{"compound": "Fe7Al", "space_group": "I4/mmm, #139", "method": "HSE06", "magnetic moment per atom [Bohr magnetons per atom]": 2.3}
{"compound": "Cd3MnTe4", "space_group": "R3m, #160", "system": "spins antiparallel between neighbouring (10-10) planes", "method": "r²SCAN", "magnetic moment per atom [Bohr magnetons per atom]": 0.0}
{"compound": "NbMnNiAl", "space_group": "F-43m, #216", "system": "at the lattice parameters of NbMnIrAl", "method": "LDA", "magnetic moment per atom [Bohr magnetons per atom]": 0.0}
{"compound": "Ba2MnB2O6", "space_group": "C2/m, #12", "system": "spins antiparallel between neighbouring (010) planes", "method": "LDA+U", "magnetic moment per atom [Bohr magnetons per atom]": 0.0}
{"compound": "Hf2Ir2Co2InAl", "space_group": "P-4m2, #115", "method": "LDA", "magnetic moment per atom [Bohr magnetons per atom]": 0.2}
{"compound": "FeIr4In3", "space_group": "P4/mmm, #123", "system": "+2.4% (001) biaxial strain, out-of-plane dimension fixed", "method": "PBEsol", "magnetic moment per atom [Bohr magnetons per atom]": 0.5}
{"compound": "YMn2O6", "space_group": "P-31m", "method": "TASK", "magnetic moment per atom [Bohr magnetons per atom]": 0.6}
{"compound": "TiCoNi2Ge2", "space_group": "P4mm, #99", "method": "r²SCAN", "remark": "doubtful: two programs disagree under PBEsol", "magnetic moment per atom [Bohr magnetons per atom]": 0.5}
{"compound": "MoAsF6", "space_group": "R-3, #148", "method": "r2SCAN50", "magnetic moment per atom [Bohr magnetons per atom]": 0.4}
{"compound": "Os4FeGa5", "space_group": "P4/mmm, #123", "system": "+1.6% biaxial strain parallel to (110)", "method": "r2SCAN+SOC", "magnetic moment per atom [Bohr magnetons per atom]": 0.2}
{"compound": "FeMoF6", "space_group": "R-3, #148", "system": "at the lattice parameters of CuMoF6", "method": "MS-B86bl", "magnetic moment per atom [Bohr magnetons per atom]": 0.8}
{"compound": "U2N2Te", "space_group": "I4/mmm", "system": "+3.6% shear strain between [100] and [001]", "method": "LDA", "magnetic moment per atom [Bohr magnetons per atom]": 0.8}
{"compound": "Co3GeTe4", "space_group": "I-42m, #121", "method": "r²SCAN", "magnetic moment per atom [Bohr magnetons per atom]": 0.9}
{"compound": "FeCoPdNi", "space_group": "P2/m, #10", "measured": "Fe0.25Co0.25Ni0.25Pd0.25 (alloy, Fm-3m): saturation moment per atom = 1.458 μB (50 K, isothermal magnetization curve)", "method": "WC", "magnetic moment per atom [Bohr magnetons per atom]": 1.4}
{"compound": "Mn3Al2B2", "space_group": "Cmmm, #65", "system": "spins antiparallel between neighbouring (001) planes", "method": "LDA", "magnetic moment per atom [Bohr magnetons per atom]": 0.0}
{"compound": "Mn2NiPdAl4", "space_group": "Pmmm, #47", "system": "+3% biaxial strain parallel to (001)", "method": "PBEsol", "magnetic moment per atom [Bohr magnetons per atom]": 0.5}
{"compound": "CaMn2O5", "space_group": "Pmmn, #59", "method": "PBEsol", "remark": "not the ground state", "magnetic moment per atom [Bohr magnetons per atom]": 0.7}
{"compound": "RuPtAgAl", "space_group": "F-43m, #216", "method": "LDA (VWN)", "magnetic moment per atom [Bohr magnetons per atom]": 0.1}
{"compound": "Hf3Co8Au", "space_group": "R3m, #160", "method": "r²SCAN", "magnetic moment per atom [Bohr magnetons per atom]": 0.8}
{"compound": "AcMnTeO6", "space_group": "P312", "method": "HSE03", "magnetic moment per atom [Bohr magnetons per atom]": 0.4}
{"compound": "TaMnNi5Rh", "space_group": "Pmmm, #47", "system": "+0.8% axial strain in the [010] direction", "method": "LDA", "magnetic moment per atom [Bohr magnetons per atom]": 0.5}
{"compound": "Mn6GaGe", "space_group": "P4/mmm, #123", "system": "+2% biaxial strain parallel to (100)", "method": "r2SCAN+rVV10", "magnetic moment per atom [Bohr magnetons per atom]": 0.5}
{"compound": "Co3Ni", "space_group": "P-6m2, #187", "method": "WC", "magnetic moment per atom [Bohr magnetons per atom]": 1.4}
{"compound": "Fe5PtPdNi3", "space_group": "Amm2", "method": "HSE12s", "magnetic moment per atom [Bohr magnetons per atom]": 1.9}